{"formula": "CaCo2Si2", "sg": "I4/mmm", "case": "(100) surface, 11.5 Å film", "xc": "DFT-PBEsol", "calculated energy band gap [eV]": 0.00}
{"formula": "Li₂UN₂", "sg": "P-3m1", "xc": "DFT-HSE06", "remark": "doubtful", "calculated energy band gap [eV]": 1.28}
{"formula": "ScRu₄Sn₆", "sg": "I-42m", "xc": "DFT-HSE06", "calculated energy band gap [eV]": 0.00}
{"formula": "TaNb₂Mo₅(100)", "sg": "I4/mmm", "case": "film thickness 4.5 Å", "xc": "HSE12s", "calculated energy band gap [eV]": 0.00}
{"formula": "GaAlBAs3", "sg": "Cm", "case": "(010) surface, 3.8 Å film", "xc": "DFT-HSE06", "calculated energy band gap [eV]": 2.33}
{"formula": "KCuSiC", "sg": "P4mm", "xc": "DFT-r2SCAN", "calculated energy band gap [eV]": 0.40}
{"formula": "Mo3WOs2Te8", "sg": "P1", "xc": "DFT-HSE06", "calculated energy band gap [eV]": 0.78}
{"formula": "SrMnTeO₆(11-20)", "sg": "P312", "case": "film thickness 5.1 Å", "xc": "DFT-HSE06", "calculated energy band gap [eV]": 3.04}
{"formula": "YSc₂Ni₃", "case": "(110) surface slab, ca. 9 Å thick, outermost scandium exchanged for titanium", "xc": "DFT-r2SCAN", "calculated energy band gap [eV]": 0.00}
{"formula": "Cd₄AsSe₂I(100)", "sg": "I-42m", "case": "film thickness 9.3 Å", "xc": "DFT (LDA)", "calculated energy band gap [eV]": 1.09}
{"formula": "Ti3C2O", "sg": "C2/m", "case": "(010) surface, 9.1 Å film", "xc": "DFT-PBEsol", "calculated energy band gap [eV]": 0.00}
{"formula": "LaAuSTe", "sg": "R-3m", "xc": "LDA (VWN)", "calculated energy band gap [eV]": 0.00}
{"formula": "Nb₅Se₄", "sg": "I4/m", "xc": "HSE03", "calculated energy band gap [eV]": 0.00, "measured": "band gap = 0 eV (a metal, no gap)"}
{"formula": "CdGePAs", "sg": "I212121", "xc": "DFT-HSE06", "calculated energy band gap [eV]": 1.06}
{"formula": "Sb2Ga2STeSe4", "sg": "Cm", "xc": "HSE06+D3(BJ)", "calculated energy band gap [eV]": 0.57}
{"formula": "W₆Ag", "case": "(110) surface slab, parent-cubic {521} orientation, thickness of about 8 Å, with replacement of the outermost tungsten by rhenium", "xc": "DFT-HSE06", "calculated energy band gap [eV]": 0.00}
{"formula": "AlPSiS", "sg": "P3m1", "case": "atomically thin sheet, 1L nanosheet", "xc": "HLE16", "calculated energy band gap [eV]": 2.54}
{"formula": "Nb₈Fe(001)", "sg": "Fmmm", "case": "film thickness 13.6 Å", "xc": "DFT-HSE06", "calculated energy band gap [eV]": 0.00}
{"formula": "BaScAuSe₃", "sg": "P2₁/m", "xc": "DFT-HSE06", "calculated energy band gap [eV]": 1.05}
{"formula": "Pt4BiSb3As4", "sg": "R3", "xc": "TPSS", "calculated energy band gap [eV]": 0.00}
{"formula": "TaW₂Mo₂(0001)", "sg": "R-3m", "case": "film thickness 4.6 Å", "xc": "HSE03", "calculated energy band gap [eV]": 0.00}
{"formula": "Pb₇Se₆Te", "sg": "C2/m", "xc": "DFT-r2SCAN", "calculated energy band gap [eV]": 0.66}
{"formula": "BeSiAs2", "sg": "Pmn21", "xc": "rSCAN", "calculated energy band gap [eV]": 0.62}
{"formula": "BiSbS4", "sg": "Cm", "xc": "r2SCAN+D3(BJ)", "calculated energy band gap [eV]": 1.27}